Bi2 Ge1 Mg1 (P4/mmm) / hybrid DFT (HSE06) (remark: doubtful) / DOS within ~0.2 eV of EF 0.417 states/eV per atom / mean carrier speed at the Fermi energy 10.76 10⁵ m/s
AgSb2Br12 (P-1) / optB88-vdW / DOS within ~0.4 eV of EF 0.864 states/eV per atom
B2 Ce3 N3 Ni2 (I4/mmm), +0.5% (001) biaxial strain / PET-OMat-S (machine-learned potential) / atomic volume 13.0 Å^3/atom [experiment: unstrained B2 Ce3 N3 Ni2 (I4/mmm): volume 13.01 Å³/atom (diffraction)]
Hg3 Ta1 (P-6m2), keeping the TaAu3 lattice / PET-OMat-S (machine-learned potential) / incompressibility 201 GPa
Sr2CaPBi (P4/mmm) / SOGGA / incompressibility 36 GPa
ordered Ru2Si0.5Ge0.5 (Pmc2_1) / DFT-PBEsol / Debye temperature derived from elastic moduli 449.1 K
Sr2Zn3Al (P-6m2), -2% biaxial strain in the (11-20) plane / DFT-PBEsol (remark: doubtful) / total energy per atom referenced to zero strain 5.787 meV per atom
Co4AsP3Te4 (Cm) / DFT (r2SCAN) / atomic volume 17.4 Å^3/atom